Simulation summary

Cs2PdC2 in P-3m1 / DFT-HSE06 / theoretical minimum direct band gap: 2.65 eV
PtLiCs in P6_3/mmc, #194 / DFT-HSE06 / theoretical minimum direct band gap: 1.23 eV
InCuRb2Br6 in P2_1, #4 / HSEsol / theoretical minimum direct band gap: 2.85 eV / D_calc: 4.25 g/cm^3 / signed distance to the hull of all other phases (positive above): 13 meV atom⁻¹
RhPSe in Pca2_1, #29 / DFT-HSE06 / theoretical minimum direct band gap: 2.23 eV
ZrNF in P2_1/c, #14 / DFT-HSE06 / theoretical minimum direct band gap: 3.75 eV
Hf3N4 in Cm, #8 / DFT-PBE / theoretical minimum direct band gap: 2.60 eV [measured: Hf3N4 (I-43d): band gap = 2.05 eV (soft X-ray absorption and emission spectroscopy)]
V2O3F in Imma / r2SCAN+U / theoretical minimum direct band gap: 0.54 eV
K3SbO4 in P2/c / DFT-HSE06 / theoretical minimum direct band gap: 3.82 eV / D_calc: 3.85 g/cm^3 / signed distance to the hull of all other phases (positive above): 52 meV atom⁻¹
Mg2Zn3S5 in C2 / DFT-HSE06 / theoretical minimum direct band gap: 3.81 eV
YRb3F6 in I4/m, #87 / DFT-HSE06 / theoretical minimum direct band gap: 8.26 eV
Cd2SiTe4 in I-42m, #121 / HSEsol / theoretical minimum direct band gap: 2.42 eV / signed distance to the hull of all other phases (positive above): 11 meV atom⁻¹
Ba3SiO in Pnma / DFT-HSE06 / theoretical minimum direct band gap: 0.66 eV
CuAlSiSe4 in P222 / HSEsol / theoretical minimum direct band gap: 1.91 eV / D_calc: 4.64 g/cm^3 / signed distance to the hull of all other phases (positive above): 35 meV atom⁻¹ [measured: CuAlSiSe4 (tetragonal): density = 4.23 g/cm³]
Ru2SbS3 in C2/m, #12 / DFT-HSE06 / theoretical minimum direct band gap: 1.06 eV
PdNa2H3 in Immm, #71 / r2SCANh / theoretical minimum direct band gap: 1.16 eV / D_calc: 2.98 g/cm^3
Os3As4Te2 in Pnnm, #58 / DFT-HSE06 / theoretical minimum direct band gap: 1.37 eV
Pd3Ba2O4Br2 in I4/mmm, #139 / DFT-HSE06 / theoretical minimum direct band gap: 0.25 eV / D_calc: 5.55 g/cm^3
LiIn2SbO6 in Pmn21 / DFT-HSE06 / theoretical minimum direct band gap: 3.62 eV
NaB2CN in Pbcm, #57 / DFT-HSE06 / theoretical minimum direct band gap: 2.22 eV
FeCoLaSrO6 in R-3, #148 / r2SCAN+U / theoretical minimum direct band gap: 0.21 eV
CsSiIO6 in P312, #149 / DFT-HSE06 / theoretical minimum direct band gap: 5.08 eV
V5Ba5O14 in P-3m1, #164 / r2SCAN+U / theoretical minimum direct band gap: 0.41 eV
elpasolite LuNaCs2Br6 / DFT-r2SCAN / theoretical minimum direct band gap: 5.07 eV
T′-CuLa2O4 in I4/mmm, #139 / DFT-HSE06 / theoretical minimum direct band gap: 2.63 eV / D_calc: 6.72 g/cm^3 / signed distance to the hull of all other phases (positive above): -4 meV atom⁻¹ [measured: CuLa2O4 (Cmce): density = 7.03 g/cm³ (single crystal, annealed in N2)]
Cs2HfI6 in Fm-3m / DFT-HSE06 / theoretical minimum direct band gap: 3.05 eV
ScLiSe2 in P2/m, #10 / r2SCAN+rVV10 / theoretical minimum direct band gap: 1.09 eV
RbAuBr3 in I4/mmm / DFT-HSE06 / theoretical minimum direct band gap: 0.62 eV
MnCuTeI in I2_12_12_1, #24 / DFT-HSE06 / theoretical minimum direct band gap: 2.57 eV / D_calc: 5.03 g/cm^3
PtHgCs2F6 in I4/mmm, #139 / r2SCAN+rVV10 / theoretical minimum direct band gap: 2.04 eV
wurtzite ZnS / DFT-PBE / theoretical minimum direct band gap: 2.08 eV [measured: band gap = 3.91 eV (2H, 2 K, gap at Gamma)]
EuICl in P4/nmm, #129 / r2SCAN+rVV10 / theoretical minimum direct band gap: 1.11 eV
Fe4Li2O7 in P2_1, #4 / r2SCAN+U / theoretical minimum direct band gap: 2.41 eV